Task: estimate the DFT-PBEsol result for Ba₂YS₃ (space group P3̄m1).
Answer: cell volume per atom 27 Å^3/atom

As measured, unstrained Mg2PN3 (Cmc21) has a volume of 10.87 Å³/atom (diffraction).
Q: What does DFT (r2SCAN) give for wurtzite-derived Mg₂PN₃ (+1% biaxial strain in the (100) plane)?
A: The cell volume per atom is 11 Å^3/atom.

Task: estimate the hybrid DFT (HSE06) result for BaMgAl3 (space group I-4m2) (+1% uniaxial strain along [100]).
Answer: cell volume per atom 25 Å^3/atom

Q: What does DFT-PBEsol give for YAgSeS (space group P3m1) (1 + 1 superlattice)?
A: The cell volume per atom is 24 Å^3/atom.

Task: estimate the optB88-vdW result for Zr₃S₂Se₄ (space group P3̄m1).
Answer: cell volume per atom 25 Å^3/atom

Task: estimate the DFT (r2SCAN) result for MgSn2ZnSe4 (space group P-42m).
Answer: cell volume per atom 31 Å^3/atom

Task: estimate the SevenNet-l3i5 (machine-learned potential) result for ordered Mg₀.₅Cd₀.₅PbSb₂ (space group I4̄).
Answer: cell volume per atom 39 Å^3/atom

Task: estimate the HISS result for CaZnGe (space group P63/mmc).
Answer: cell volume per atom 22 Å^3/atom

Q: What does Stillinger-Weber (force field) give for Cd7S4Se3 (space group R3m)?
A: The cell volume per atom is 26 Å^3/atom.

Q: What does HISS+SOC give for ordered In₀.₅Al₀.₅Au (space group P4/mmm)?
A: The cell volume per atom is 18 Å^3/atom.

Task: estimate the DFT (LDA) result for ordered Ga₀.₈Al₀.₂Sb₀.₈As₀.₂ (space group I4̄m2).
Answer: cell volume per atom 27 Å^3/atom

Task: estimate the PET-MAD-S 1.6 (machine-learned potential) result for Nb₂Ni₃Co (space group R3̄m).
Answer: cell volume per atom 13 Å^3/atom